r2SCAN meta-GGA gives a Ga atom (bonded to 4 O; 2.66 Å from the defect) at interstitial H (charge -1; as H on metal; nearest metals Ga at 1.6 Å, Zn at 2.3 Å, Zn at 2.4 Å, Ga at 2.7 Å and Zn at 3.1 Å) in In-Ga-Zn oxide (amorphous, 1:3:2 metal atomic ratio) (remark: not checked against measurements; a learned potential made the glass; usually not the lowest form at this charge; without the cell's charged background, about 0.2 eV higher per unit of positive charge; with the core hole its sign may differ) a Ga 1s BE shift (initial state only) vs. mean Ga BE of the defect-free film of 0.13 eV and a defect-induced initial-state shift in the Ga 1s binding energy of the same atom of -0.10 eV.

r2SCAN meta-GGA gives wurtzite ZnO with Na on 8.33% of the cation sites and Sc on 8.33% of the cation sites (stress-free, one quasi-random Zn40Na4Sc4O48 cell, single domain) (remark: the same calculation in r2SCAN+rVV10 missed its lab check) a d33 of 18.3 pm/V, a d31 of -8.0 pm/V, a d15 of -11.7 pm/V and a thin-film piezoelectric coefficient d33,f along c, substrate-clamped of 8.46 pm/V.

PBEsol on r2SCAN+rVV10 geometries gives a ferroelectric o-phase (Pca21) Hf₀.₅Zr₀.₅O₂ (001) layer between two grounded Cr (110) contacts (8-cation-layer monodomain ordered-alloy film, abrupt interfaces, body-centered cubic chromium strained to match, cubic fluorite as the polarization reference) (remark: not checked against measurements; the electrode is strained by up to 5.4%) a normal component of the electric field within the film (negative if directed against the polarisation) of 1.6 MV/cm.

rev-vdW-DF2//r2SCAN+rVV10 predicts that the reaction In* + 3 F* + CF3COOH(g) → In vacancy + InF2(CF3COO)(g) + HF(g) at a top In atom (originally bonded to 6 F) on InF3(01-12) (1.17 nm² cell) (remark: r2SCAN+rVV10 missed its lab check on which materials etch) has an overall reaction energy per atom removed of 3.83 eV.

harmonic transition-state theory on rev-vdW-DF2 predicts that the reaction MoBr4* → MoBr3* + Br* on Si-terminated Mo3Si(110) precovered with 7.4 CH3 per nm² (1.35 nm² cell) (remark: this method missed its lab check on clean surfaces' barriers; the layer has a lower arrangement that the search missed; the barrier may be far too high, as the top wasn't joined to the reactant; any barrier to entering the layer is left out; no saddle, as the path falls straight to the products; may be too fast, as any rise to the separated fragments isn't counted) has a log10 of the probability of reaction per impinging gas molecule at 300 °C, provided the layer does not block it of -9.7.

rev-vdW-DF2//r2SCAN+rVV10 gives the reaction N-H* + WF6 → N-WF5* + HF (first ligand exchange) on (101̄0) surface of GaN with one NH₂ group on each outermost gallium atom and one hydrogen atom on each outermost nitrogen atom (0.99 nm² supercell) (remark: not checked against measurements; other bonds change too) a reaction energy with reactants and products at infinite separation of -0.97 eV, a pre-desorption reaction energy E_rxn (vs. separated reactants) of -1.47 eV and a desorption energy of the gas-phase product of 0.50 eV.

HSE06-D3(BJ)//r2SCAN+rVV10 with a CCSD(T) cluster correction gives the reaction B(C2H5)2* → BH(C2H5)* + C2H4(g) (β-hydride elimination; the group's β H atom goes to the B atom that bore the alkyl) at the two atoms of one dimer (Si-B(C2H5)2 and Si-H) on (001)-oriented Si with an otherwise H-saturated 2×1 surface reconstruction (2.36 nm² supercell) (remark: not checked against measurements; a lower path may exist; no saddle was found) an Ea of 1.59 eV.

HSE06-D3(BJ)//r2SCAN+rVV10 gives the reaction O-H* + Sn(OMe)4 → O-Sn(OMe)3* + MeOH (first ligand exchange) on bixbyite-structure In₂O₃(111) surface hydroxylated with 3.4 bridge-bonded OH per nm² (1.78 nm² surface cell) (remark: r2SCAN+rVV10 missed its lab check on barriers; a lower path may exist; the saddle may be that of another motion) a transition-state energy relative to the adsorbed state of 1.26 eV, an ETS relative to separated reactants of -2.18 eV, a barrier for the back reaction of the adsorbed products of 0.23 eV and an overall activation energy, largest rise from any state to a later one, with desorption included of 1.65 eV.

HISS gives interstitial hydrogen near the interfaces of Si₃N₄ with the two polar faces of Al₀.₂₅Ga₀.₇₅N (Al₀.₂₅Ga₀.₇₅N side of interface 2, 2.0 Å in, N face (0001̄) against Si₃N₄, bonds to 1 N when q = +1, to 3 Al when q = -1) (remark: one site in one model; shallow levels aren't counted) a lowest-energy charge state with the Fermi level at the Al₀.₂₅Ga₀.₇₅N valence band edge of 1 e and a charge state with the lowest formation energy for EF at the CBM of Al₀.₂₅Ga₀.₇₅N of -1 e.

r2SCAN-D4/SMD//B3LYP-D4 with no outer waters gives the aqueous conversion of [Ce(C4H4O4)(H2O)8]⁺ (capped square antiprismatic, doublet, ligand bound by 1 carboxyl O) to [Ce(C4H4O4)(H2O)6]⁺ (dodecahedral, doublet, ligand bound by 2 carboxyl O) (balanced by liquid water; ligand, in any protonation state: succinate) (remark: not checked against measurements; Ce's f orbital was held fixed, which can move it by several kJ/mol) a ΔG°(25 °C) of 5.7 kJ mol⁻¹.

r2SCAN meta-GGA predicts that a Ga vacancy near the interface of Al2O3 on As-terminated In0.5Ga0.5As(001) (2.4 Å into the In0.5Ga0.5As from interface 1, the upper As-terminated (001) face of In0.5Ga0.5As against Al2O3, at a site bonded to 4 As) (remark: one site in one model; shallow levels aren't counted; includes a wider rearrangement of the stack) has a stable charge state across the In₀.₅Ga₀.₅As band gap of -1 e.

HSE06-D3(BJ) on r2SCAN+rVV10 geometries predicts that free-standing graphene with a divacancy and a single Cl atom (remark: r2SCAN+rVV10 missed the one such barrier measured; bonds of the sheet break open; partly strain, at r2SCAN+rVV10's lattice constant) has a permeation barrier across the sheet relative to the landing site of 1.28 eV, a ΔE from the free atom to the saddle point for through-sheet diffusion of -0.05 eV, a transition-state energy for crossing the sheet vs. ½ Cl₂ of 1.27 eV and an energy relative to an adatom on the pristine sheet, at the transition state for passing through of 0.63 eV.

r2SCAN+rVV10 gives a supported Rh_5 cluster on bare IrO₂(110) (putative global minimum, unreacted with the surface) (remark: this method missed its lab check; may include a change of the surface itself; the thin slab distorts) a single-atom removal energy, referenced to an isolated adatom on the surface of 1.04 eV.

HSE06 on r2SCAN geometries predicts that an In atom (bonded to 6 O; 3.74 Å from the defect) at an O vacancy holding one H (charge -1; as H on metal; the missing O was bonded to 4 In; nearest metals In at 1.7 Å, In at 1.9 Å, In at 2.6 Å, In at 2.6 Å and In at 4.0 Å) in In-Ga-Zn oxide (amorphous, 10:1:1 metal atomic ratio) (remark: such values missed their lab check, which had only other elements; a learned potential made the glass; it may ionize in a larger cell; metals trap two of the electrons, and in HSE06 such forms are almost never as stable as charge +1) has a ¹¹⁵In nuclear quadrupole coupling constant (C_Q) of 171 MHz.

r2SCAN meta-GGA predicts that the H–Ba complex (Hᵢ–Ba_Hf) in monoclinic HfO₂ [P2₁/c] (lowest-energy configuration for each charge state) (remark: not checked against measurements) has a charge-state -1 relaxation volume, Fermi level pinned to the valence band edge of 19.9 Å^3, a relaxation volume (charge state -1, electron reservoir at the CBM) of 19.0 Å^3, a formation energy shift per percent of tensile biaxial (001) strain, q = -1, at EF = EV of -441 meV/% and a first derivative of the defect formation energy with respect to tensile strain, [100] uniaxial stress, q = -1, Fermi level pinned at the top of the valence band of -167 meV/%.

r2SCAN meta-GGA predicts that Ir on Zr's site in monoclinic ZrO2 [P21/c] (net spin 0 μB at charge -1 and 1 μB at charge -2) (remark: one charge is never the lowest (negative U)) has a mass-weighted atomic displacement between the relaxed -1 and -2 charge states of 15.96 amu^½ Å and a largest shift in atomic position between the relaxed -1 and -2 charge states of 1.08 angstrom.

When YOs2 (P63/mmc) is measured, a = 5.307, c = 8.79 Å (hexagonal Laves C14, MgZn2-type, 300 K, powder XRD). r2SCAN meta-GGA predicts that C14 YOs2 [P63/mmc] (remark: the lattice has imaginary phonons at 295 K in one or more functionals) has a lattice parameter along the a axis of 5.2763 angstrom and a unit-cell parameter c of 8.8975 angstrom.

r2SCAN+rVV10 gives the reaction Sb(CH3)3(g) → Sb(CH3)2* + CH3* (dissociative adsorption; Sb(CH3)2 goes to the P atom and CH3 to the Ga atom) at two bonded surface atoms (bare Ga and bare P) on clean GaP(110) (1.25 nm² cell) (remark: not checked against measurements) a binding energy of the reactant to the surface (negative if bound) of -1.22 eV and an E_rxn of the product vs. separated reactants of -1.50 eV.

optB86b-vdW on r2SCAN geometries predicts that Mn solute in Nb₄N₃ [I4/mmm] (rich limits from the elemental reference phases or the onset of spontaneous vacancy formation, neglecting secondary compound phases) (remark: not checked against measurements; this route is in doubt) has a Nb-rich equilibrium activation enthalpy of interstitial diffusion, with its most stable site as the zero of energy of 4.49 eV and a N-rich equilibrium activation enthalpy of interstitial diffusion, with its most stable site as the zero of energy of 6.51 eV.

optB88-vdW//rev-vdW-DF2 gives the dissociation of adsorbed SiClOCH₃ to adsorbed CH₃O and SiCl on Si-terminated HfSi(210) (lattice constants b < c < a) (remark: the same calculation in rev-vdW-DF2 missed its lab check) an ETS − EIS, with the adsorbed reactant as initial state of 0.54 eV.

PBEsol on r2SCAN geometries gives an extra La atom in amorphous Y2Si2O7 (Fermi level at mid-gap) (remark: not checked against measurements; a learned potential made the glass) an energetically favored charge state of 3 e.

optB88-vdW//rev-vdW-DF2 predicts that the reaction Ir(MeCp)(cod)* → Ir(cyclo[C(CH2)CHCHCHCH])(cod)* + H* on Ir(211) precovered with 5.5 H per nm² (1.82 nm² cell, cod: 1,5-cyclooctadiene) (remark: the same calculation in rev-vdW-DF2 missed its lab check on clean surfaces' barriers; an adsorbate's ring lies on the surface, and has nearly left its metal; the barrier may be far too high, as the path may not begin at the reactant's lowest pose) has an ETS − EIS, with the adsorbed reactant as initial state of 0.99 eV.

r2SCAN meta-GGA gives NiSi [Pnma] (MnP prototype, b < a < c setting, uniaxial deformation normal to the (001) plane, in-plane lattice fixed) (remark: the structure may change to another form before the highest stress; past the first instability in r2SCAN) a min. phonon freq. (21% tensile strain, small-supercell q-points, excl. Γ acoustic modes, imaginary if < 0) of -2.39 THz and a min. phonon freq. (30% tensile strain, small-supercell q-points, excl. Γ acoustic modes, imaginary if < 0) of -2.10 THz.

PBEsol on HSE06 geometries predicts that the N–Ca complex (N_O–Ca_Y) in cubic Y₂O₃ (charge -1, spin 1/2, on the Y site with 6 O at a mean 2.28 Å, about C1 symmetry, nucleus: Y with 1 N at 2.27 Å and 5 O at 2.27 to 2.33 Å, 2.27 Å from the atom with the most spin) (remark: the isotropic part lacks core polarization) has an isotropic part of the ⁸⁹Y hyperfine tensor of 8.18 MHz and an anisotropic ⁸⁹Y hyperfine parameter b (A∥ = a + 2b) of -0.21 MHz.

r2SCAN meta-GGA predicts that the O–Si complex (Oᵢ–Si_Hf) in HfZrO₄ [Pc] (polar orthorhombic phase, Hf and Zr in alternate (001) planes, charge +2, at a 4-fold site of O, C1 symmetry, local vibrational mode: the 5th highest of 5, mainly a stretch of O-Si) (remark: its lab check passed, but had no case like this; may lie within the host's longitudinal optical band) has a change in harmonic wavenumber when the defect's silicon-28 atom is replaced by silicon-30 of -3.4 1/cm.

rev-vdW-DF2 gives an ordered monolayer of the alkyne C6H10 (R-C≡CH → RCC* + ½ H2, R = butyl) on clean Au(111) (packing density 4.58 molecules/nm², 1 per supercell) (remark: this kind of calculation missed its lab check; without the herringbone reconstruction) a molecular layer thickness, taken as the vertical distance from the uncoated surface's top atom to the layer's top atom, H not counted of 6.3 angstrom.

DFT-LDA predicts that polar o-HfO₂ co-doped on the cation sublattice with Mg (6.25%) and Mo (6.25%) (zero external stress, random alloy modelled by one Hf₂₈Mg₂Mo₂O₆₄ SQS) (remark: not checked against measurements) has a mean high-frequency relative permittivity of 5.42.

r2SCAN ΔSCF on r2SCAN+rVV10 geometries gives a C atom (bonded to 2 O and C) of intact adsorbed EtCOOH on clean Co(0001) (θ = 1.19 nm⁻²) (remark: its lab check passed, but had no case like this) a C 1s binding energy (referenced to the Fermi level, calibrated to one measured line) of 287.40 eV.

r2SCAN on r2SCAN+rVV10 geometries predicts that the 6-cation-layer rutile (P42/mnm) TiO₂(110) slab in vacuum (2×1 cell with bare faces: 1 Mg substituted for Ti, 1 V_O, 38 Å² cell, dopant layer = 2nd cation layer from the surface) (remark: not checked against measurements) has a solution energy (taking up rock-salt MgO and giving off rutile TiO2) of 1.574 eV per Mg and an E_vac offset change vs. undoped film (dopant-side face − far face) of -0.76 eV.

transition-state theory on r2SCAN+rVV10 with PBEsol's prefactor gives a lone Bi adatom on stepped Hf(0001) at the B step (triangular microfacet) (remark: this method missed its lab check on barriers; the slab's magnetism may be an artefact) a k_terrace per path for hopping (T = 25 °C) of 1.3e+10 s⁻¹ and a k_terrace per path for hopping (T = 100 °C) of 3.2e+10 s⁻¹.

rev-vdW-DF2 gives an ordered monolayer of the silanetriol C18H40O3Si (O-H* + R-Si(OH)3 → O-Si(OH)2R* + H2O, R = octadecyl) on hydroxylated α-Al₂O₃(11̄02) (terminal OH: 4.1 per nm², bridging OH: 4.1 per nm²) (packing density 4.11 molecules/nm², 1 per supercell) (remark: the silanes aren't cross-linked) a no. of gauche bonds in tails of 0 per cell, an average number of bonds to the surface of 2 per molecule, a length of the bond between the molecule's silicon atom and the surface oxygen atom of 1.61 angstrom and a length of the bond between the molecule's oxygen atom and the surface aluminum atom of 1.91 angstrom.

DD-PBE0 on HSE06 geometries gives the Na–Li complex (Na_Zn–Li_Zn) in ZnO (charge -1, spin 1/2, about C1 symmetry, nucleus: O with 1 Li at 1.93 Å and 3 Zn at 1.93 to 1.95 Å, 2.92 Å from the atom with the most spin) an isotropic ¹⁷O hyperfine constant A_iso of -9.40 MHz, an anisotropic part b of the ¹⁷O hyperfine interaction (A∥ = a_iso + 2b) of -9.75 MHz, a ¹⁷O NQCC of 2.55 MHz and a spin density integrated over the atom's Voronoi cell of 0.055 electrons.